Calculated properties

| crystal | space group | system | theory | result | measured |
|---|---|---|---|---|---|
| C9H4Cl3IO | P-1, #2 | at a pressure of 6 GPa | r2SCAN+D3(BJ) | atomic volume 12 Å³/atom | C9H4Cl3IO (P-1) at ambient pressure: volume = 15.76 Å³/atom (296 K, diffraction) |
| MnFe3Ni12 | P4/mmm | - | MEAM (force field) | minimum optical phonon frequency ω_min at the Γ point (imaginary modes negative) 79.92 cm^-1 | - |